* tetragonal BaCd3Pt (#107): BLYP (remark: without LO-TO splitting) highest zone-center phonon 127 cm-1
* orthorhombic SeTe2Zn3 (#71): SevenNet-l3i5 (machine-learned potential) (remark: without LO-TO splitting) highest zone-center phonon 124 cm-1
* cubic BaSi2, -2% biaxial strain in the (111) plane: DFT-LDA (remark: without LO-TO splitting) highest zone-center phonon 406 cm-1 [measured: BaSi2 (orthorhombic, Pnma): highest zone-centre phonon 486 cm⁻¹ (film, Raman microscopy)]
* orthorhombic H5KNa2Zn (#71), -1% biaxial strain in the (001) plane: r2SCAN+D3(BJ)-ATM (remark: without LO-TO splitting) highest zone-center phonon 1362 cm-1
* tetragonal Nb4Si4TaTi (#83), -0.5% biaxial strain in the (001) plane: r2SCAN meta-GGA (remark: without LO-TO splitting) highest zone-center phonon 492 cm-1
* stannite Cu2HgSiTe4 (I-42m), +2% biaxial strain in the (110) plane: PET-MAD-S 1.6+D3(BJ) (machine-learned potential) (remark: without LO-TO splitting) highest zone-center phonon 339 cm-1
* cubic GaLiPdZr (#216): SOGGA (remark: without LO-TO splitting) highest zone-center phonon 406 cm-1
* WV2SiC4 (P3m1): DFT (PBEsol) (remark: without LO-TO splitting) highest zone-center phonon 755 cm-1
* trigonal BeMgS6Zn4 (#156): DFT (PBEsol) (remark: without LO-TO splitting) highest zone-center phonon 601 cm-1
* orthorhombic GeSc3Te2 (#71), on the lattice of Sc3SiTe2: r2SCAN meta-GGA (remark: without LO-TO splitting) highest zone-center phonon 247 cm-1
* trigonal Cd2Se3Zn (#156), -2% uniaxial strain along [0001]: PET-OMAD-S (machine-learned potential) (remark: without LO-TO splitting) highest zone-center phonon 231 cm-1
* orthorhombic Ga2In2LuN5 (#44): DFT (PBEsol) (remark: without LO-TO splitting) highest zone-center phonon 637 cm-1